Simulation summary

Calculations on pyrite-type zinc disulfide with optB88-vdW yield a lattice constant a of 5.995 Å. As measured, it has a = 5.954 Å (pyrite, synthesized under high pressure).
Calculations on zircon-type holmium orthovanadate with HSEsol yield a lattice constant a of 7.032 Å and a lattice constant c of 6.187 Å. In experiments on it, a = 7.123, c = 6.289 Å (zircon, powder XRD).